DFT results

Q: What does r2SCAN meta-GGA give for Pd₉Mn₇ (space group I4/mmm, no. 139)?
A: The average linear thermal expansion coefficient at 300 K is 12.8 ppm/°C, the mean CLTE, 300 K to 1000 K is 13.3 ppm/°C, the fully quasi-harmonic thermal expansion coefficient at 300 K is 13.8 ppm/°C, the average Gruneisen parameter at 300 K is 2.04, the (∂P/∂T)_V at 300 K is 5.5 MPa/K and the zero-point volume expansion is 0.45 % of volume.

Task: estimate the r2SCAN meta-GGA result for ordered Sc₀.₅Al₀.₅N (space group Pmc2₁, no. 26).
Answer: average linear thermal expansion coefficient at 300 K 3.7 ppm/°C, mean CLTE, 300 K to 1000 K 5.4 ppm/°C, fully quasi-harmonic thermal expansion coefficient at 300 K 3.8 ppm/°C, average Gruneisen parameter at 300 K 0.68, (∂P/∂T)_V at 300 K 1.6 MPa/K and zero-point volume expansion 0.72 % of volume

Task: estimate the r2SCAN meta-GGA result for α-Sn (space group Fd3̄m, no. 227).
Answer: average linear thermal expansion coefficient at 300 K 6.3 ppm/°C, mean CLTE, 300 K to 1000 K 6.6 ppm/°C, fully quasi-harmonic thermal expansion coefficient at 300 K 6.5 ppm/°C, electronic part of the thermal expansion 0.1 ppm/°C, average Gruneisen parameter at 300 K 0.70 and (∂P/∂T)_V at 300 K 0.79 MPa/K
When it is measured, the linear thermal expansion coefficient is 5.4 10⁻⁶/K (α, diamond). When Sn (tetragonal, I41/amd) is measured, the Grüneisen parameter is 2.14 (298 K).

Task: estimate the r2SCAN meta-GGA result for ordered Mg₀.₇₅Zn₀.₂₅O (space group Cm, no. 8).
Answer: average linear thermal expansion coefficient at 300 K 4.7 ppm/°C, mean CLTE, 300 K to 1000 K 6.7 ppm/°C, fully quasi-harmonic thermal expansion coefficient at 300 K 4.8 ppm/°C, average Gruneisen parameter at 300 K 0.68, (∂P/∂T)_V at 300 K 1.8 MPa/K and zero-point volume expansion 0.87 % of volume

Q: What does r2SCAN+U give for Cr₂Ca₃Si₃O₁₂ (space group Ia3̄d, no. 230)?
A: The average linear thermal expansion coefficient at 300 K is 6.8 ppm/°C, the mean CLTE, 300 K to 1000 K is 8.4 ppm/°C, the fully quasi-harmonic thermal expansion coefficient at 300 K is 7.0 ppm/°C, the average Gruneisen parameter at 300 K is 1.23, the (∂P/∂T)_V at 300 K is 3.2 MPa/K and the zero-point volume expansion is 0.81 % of volume.
Experiment gives Cr2Ca3Si3O12 (Ia-3d) a linear thermal expansion coefficient of 7.9 10⁻⁶/K (polycrystal, 300 K, zero-pressure value from P-V-T fit).

Q: What does r2SCAN meta-GGA give for Pd₃S (space group Cmcm, no. 63)?
A: The average linear thermal expansion coefficient at 300 K is 10.9 ppm/°C, the fully quasi-harmonic thermal expansion coefficient at 300 K is 11.7 ppm/°C, the electronic part of the thermal expansion is 0.2 ppm/°C, the average Gruneisen parameter at 300 K is 1.36, the (∂P/∂T)_V at 300 K is 3.4 MPa/K and the zero-point volume expansion is 0.37 % of volume.

Q: What does r2SCAN meta-GGA give for Y2(CO3)3 (space group I213)?
A: The average linear thermal expansion coefficient at 300 K is 4.6 ppm/°C, the mean CLTE, 300 K to 1000 K is 5.7 ppm/°C, the fully quasi-harmonic thermal expansion coefficient at 300 K is 4.7 ppm/°C, the average Gruneisen parameter at 300 K is 0.51, the (∂P/∂T)_V at 300 K is 0.95 MPa/K and the zero-point volume expansion is 0.75 % of volume.

Task: estimate the r2SCAN meta-GGA result for V3SiC (space group Cmcm).
Answer: average linear thermal expansion coefficient at 300 K 7.1 ppm/°C, mean CLTE, 300 K to 1000 K 8.4 ppm/°C, fully quasi-harmonic thermal expansion coefficient at 300 K 7.3 ppm/°C, electronic part of the thermal expansion 0.2 ppm/°C, average Gruneisen parameter at 300 K 1.64 and (∂P/∂T)_V at 300 K 4.7 MPa/K

Task: estimate the r2SCAN meta-GGA result for Ba2H3Br (space group P-3m1).
Answer: average linear thermal expansion coefficient at 300 K 24.0 ppm/°C, average Gruneisen parameter at 300 K 1.61, (∂P/∂T)_V at 300 K 2.1 MPa/K, zero-point volume expansion 1.90 % of volume, average atomic volume at 300 K 22.62 Å^3/atom and density at 300 K 4.37 g/cm^3
Experiment gives it a volume of 21.56 Å³/atom (diffraction).

Q: What does r2SCAN meta-GGA give for CaAl2Si2 (space group P-3m1)?
A: The average linear thermal expansion coefficient at 300 K is 10.8 ppm/°C, the mean CLTE, 300 K to 1000 K is 11.7 ppm/°C, the fully quasi-harmonic thermal expansion coefficient at 300 K is 11.2 ppm/°C, the average Gruneisen parameter at 300 K is 1.20, the (∂P/∂T)_V at 300 K is 2.1 MPa/K and the zero-point volume expansion is 0.65 % of volume.

Q: What does r2SCAN meta-GGA give for SnCr₃N (space group P4̄m2, no. 115)?
A: The average linear thermal expansion coefficient at 300 K is 11.2 ppm/°C, the mean CLTE, 300 K to 1000 K is 12.3 ppm/°C, the fully quasi-harmonic thermal expansion coefficient at 300 K is 11.8 ppm/°C, the electronic part of the thermal expansion is -0.1 ppm/°C, the average Gruneisen parameter at 300 K is 1.40 and the (∂P/∂T)_V at 300 K is 3.7 MPa/K.

Q: What does r2SCAN meta-GGA give for ordered BeTe₀.₅Se₀.₅ (space group I4̄2d, no. 122)?
A: The average linear thermal expansion coefficient at 300 K is 8.1 ppm/°C, the mean CLTE, 300 K to 1000 K is 9.9 ppm/°C, the fully quasi-harmonic thermal expansion coefficient at 300 K is 8.3 ppm/°C, the average Gruneisen parameter at 300 K is 0.95, the (∂P/∂T)_V at 300 K is 1.6 MPa/K and the zero-point volume expansion is 0.87 % of volume.